Simulation summary

* Tl3CeBi2S6 (C2/m): r2SCAN+rVV10 ΔE_f -0.9 eV atom⁻¹
* tetragonal K2CaSnS4 (I-42m, tetragonal): r2SCAN+rVV10 shifted to the HSE06 gap static index of refraction (electronic only) 2.12, high-frequency relative permittivity 4.50, real part of the complex refractive index at 589 nm 2.21, static electronic birefringence 0.080, Δn(589 nm) 0.090, Abbe number 16
* Mg2MnPd4Sb (R-3m): r2SCAN meta-GGA abs(C_Q) for Mn 1.87 MHz, highest NQR transition frequency for Mn 0.560 MHz, EFG tensor eigenvalue V_zz for Sb 1.56 ×10²¹ V/m², Sb-site field-gradient asymmetry parameter 0.00, abs(C_Q) for Sb 20.5 MHz, highest NQR transition frequency for Sb 6.14 MHz
* trigonal RbInSnCl6 (P312, trigonal): r2SCAN+rVV10 mean energy of the filled tin 5s states measured from the valence band edge -4.23 eV, Sn 5p orbital occupancy per atom 1.3, Cl 3p orbital occupancy per atom 5.5, mean energy of the filled chlorine 3p states measured from the valence band edge -2.41 eV
* orthorhombic BaSrZnS3 (Pnma, orthorhombic): r2SCAN+rVV10 electron band mass 0.47 mₑ
* PdCu2AgAu (C2/m): r2SCAN meta-GGA average Bader volume of Pd 15.8 Å^3, average Bader volume of Cu 11.7 Å^3, average Bader volume of Ag 15.4 Å^3, average Bader volume of Au 18.3 Å^3
* tetragonal SrCaRu2Si2 (P4mm, tetragonal): r2SCAN meta-GGA EFG tensor eigenvalue V_zz for Sr -3.78 ×10²¹ V/m², Sr-site field-gradient asymmetry parameter 0.00, abs(C_Q) for Sr 27.9 MHz, highest NQR transition frequency for Sr 4.64 MHz, EFG tensor eigenvalue V_zz for Ca -0.56 ×10²¹ V/m², Ca-site field-gradient asymmetry parameter 0.00
* tetragonal MnTaWO6 (P42nm, tetragonal): r2SCAN+U EFG tensor eigenvalue V_zz for Mn -4.34 ×10²¹ V/m², Mn-site field-gradient asymmetry parameter 0.54, abs(C_Q) for Mn 34.6 MHz, highest NQR transition frequency for Mn 9.88 MHz, EFG tensor eigenvalue V_zz for Ta -22.9 ×10²¹ V/m², Ta-site field-gradient asymmetry parameter 0.95
* La3Mg3PdPt2 (P-62m): r2SCAN meta-GGA ΔE_f -0.9 eV atom⁻¹
* orthorhombic thorium diselenide (Pnma, orthorhombic): r2SCAN+rVV10 volume 25 Å3/atom [measured: volume = 25.41 Å³/atom (diffraction)]
* HfTiMnCo (P4mm): r2SCAN meta-GGA N_5d(E_F) of Hf in states/(eV·Hf atom) 0.21, N_3d(E_F) of Ti in states/(eV·Ti atom) 0.23, N_3d(E_F) of Mn in states/(eV·Mn atom) 0.26, N_3d(E_F) of Co in states/(eV·Co atom) 0.15
* triclinic Na2MnAuBr6 (P1, triclinic): r2SCAN+U+rVV10 formation energy relative to the convex hull 123 meV atom⁻¹, crystal density 4.67 g/cc, formation energy with SOC -1.024 eV atom⁻¹